Computed values

| formula | symmetry | case | observed | theory | remark | result |
|---|---|---|---|---|---|---|
| CrLiRb2I6 | - | (10-10) surface slab, about 14 Å thick (on the ordered crystal's own axes), with Br for the outermost I | - | PBEsol | - | VBM depth below vacuum 5.17 eV |
| Sn3CuAu2 | P312, #149 | neutral Cu on the Au site (next to 2 Cu and 6 Sn), 36-atom cell, from the pure elements | - | HSE06 | doubtful: it includes the strain energy of another functional's geometry | defect formation enthalpy ΔHf 0.26 eV |
| La2BiSbTe2 | P-4m2 | Pb substituting for Bi, 1 in 4 | - | r2SCAN | - | length of lattice vector a 4.472 angstrom; c-axis length 9.676 angstrom; average distance from the dopant site to its 8 nearest neighbors 3.356 angstrom; relative change in volume per atom -0.219 % |
| ZnAu3Ba4 | Pmm2, #25 | In on the Zn site, 1 in 4 | - | r2SCAN | - | density of states within about 0.4 eV of the Fermi energy 0.734 states/eV per atom |
| LiRuO3 | R-3c | (11-20) surface, 5.1 Å film | - | HSE06 | doubtful: it includes the strain energy of another functional's geometry | surface energy 1.04 J m⁻² |
| Zn2AuBaSi | I4mm, #107 | In on the Zn site, 1 in 10 | - | MS-PBEl | - | density of states within about 0.4 eV of the Fermi energy 0.368 states/eV per atom |
| Al2La6O | Fm-3m, #225 | neutral Al on the La site, 36-atom cell, from the pure elements | - | HSE06 | doubtful: it includes the strain energy of another functional's geometry | defect formation enthalpy ΔHf 0.37 eV |
| Ta5W4Pd | P4/mmm | (101) surface, 12.7 Å film | - | SG4 | - | density of states within about 0.2 eV of the Fermi energy 0.814 states/eV per atom |
| NpI3 | Cmcm | sheet, 2 layers | - | r²SCAN+D3(BJ) | - | cleavage energy Ecl 0.26 J m⁻² |
| strontium stannate | Imma, #74 | Ag on the Sn site, 12.5% Ag | undoped SrSnO3 (perovskite, Pnma): optical gap 4.06 eV | HSE06 | doubtful | theoretical largest energy gap near the Fermi level 1.455 eV |
| BaSi2 | P6/mmm | neutral Ba interstitial, 36-atom cell, Ba-rich | - | PET-OMat-S (machine-learned potential) | - | defect formation enthalpy ΔHf 3.61 eV |
| bismuth trisulfide | R-3c, #167 | - | Bi2S3 (Pnma): volume 25.35 Å³/atom (diffraction) | LDA | - | cell volume per atom 26.8 Å³/atom |
| CsClF2 | C2/m, #12 | - | - | PBEsol | - | theoretical VBM–CBM gap 3.63 eV |
| CoLi2GeS4 | Pc, #7 | As on the S site (site 1 of 4), 1 in 16 | - | SevenNet-l3i5 (machine-learned potential) | - | energy of substitution 1.44 eV |
| (1 0 0)-oriented Rh2KP2 surface | I4/mmm, #139 | 5.8 Å film | - | MS-B86bl | doubtful: it includes the strain energy of another functional's geometry | surface energy 1.05 J m⁻² |
| In3Rh2Sc3 | P-62m, #189 | Sn on the In site, 1 in 9 | - | r²SCAN+SOC | - | density of states within about 0.4 eV of the Fermi energy 0.574 states/eV per atom |
| AlGa4NP4 | P1 | - | - | HSE06 | - | theoretical VBM–CBM gap 2.35 eV |
| Ga3InN4 | Pmm2, #25 | neutral N vacancy defect (next to 2 Ga and 2 In), 32-atom cell | Ga3InN4 (alloy, P63mc): band gap 2.55 eV (film, 105 nm, 295 K, optical transmission) | HSE06 | doubtful | theoretical largest energy gap near the Fermi level 2.216 eV; cell spin magnetic moment 1 μB |
| Zn3HgCd4Se8 | Cm, #8 | neutral Se vacancy defect (site 5 of 8), 32-atom cell, from the pure elements | - | HSE06 | doubtful: it includes the strain energy of another functional's geometry | defect formation enthalpy ΔHf 3.31 eV |
| (0 1 0)-oriented LaSrO4 surface | Cm, #8 | 10.1 Å film | - | PBEsol | - | work function φ 4.26 eV |
| AgCuZn2 | I-4m2 | (100) surface, 3.7 Å film | - | HSE06 | - | work function φ 4.12 eV |
| (11-20)-oriented strontium titanium oxide surface | R-3, #148 | 5.4 Å film | SrTiO3 (cubic perovskite, Pm-3m): ionisation energy 7.5 eV ((001) face, photoelectron spectroscopy) | HSE06 | - | VBM depth below vacuum 6.67 eV |
| (0 1 0)-oriented magnesium metatitanate surface | P-1, #2 | 9.7 Å film | - | PBEsol+U | doubtful: it includes the strain energy of another functional's geometry | surface energy 1.14 J m⁻² |
| Ag2MgSiS4 | Fmm2, #42 | - | - | HSE06 | - | cell volume per atom 21.8 Å³/atom |